Compound, Space group, Theory, Remark, net magnetization [μB/atom], measured
Bi8W4Te2O29, "P1, no. 1", r2SCAN+U, -, 0.0, -
Zr4C3Bi, "P63/mmc, no. 194", r2SCAN, -, 0.0, -
CaYO2, "P4/nmm, no. 129", r2SCAN, -, 0.0, -
SrLaSiO3N, Pnma, r2SCAN, -, 0.0, -
Ba15Sc16Ir4O45, "C2/m, no. 12", r2SCAN, -, 0.0, -
Rb2Zn2ThSeS4, "Cmc21, no. 36", r2SCAN, -, 0.0, -
CaPt2Al2, I4/mmm, r2SCAN, -, 0.0, -
Ge9As, R3m, r2SCAN+rVV10, -, 0.0, -
PbSn7Te8, Pmmm, r2SCAN+rVV10, -, 0.0, -
stannite Cu2ZnGeSe4, "I-42m, no. 121", HSE06, -, 0.0, -
Fe2RhBO6, Pnma, r2SCAN+U, -, 0.0, -
Cs4Zn5W6O25, "R3, no. 146", r2SCAN, -, 0.0, -
CoNi, "P4/nmm, no. 129", r2SCAN, -, 1.3, "CoNi (alloy, Fm-3m): saturation moment per atom 1.235 μB (magnetic induction)"
LiAlSi2N4, "Pc, no. 7", HSE06, -, 0.0, -
MgAlBO4, "I-4, no. 82", r2SCAN, -, 0.0, -
Sc2MgC, "P3m1, no. 156", r2SCAN, the magnetic order is undecided, 0.0, -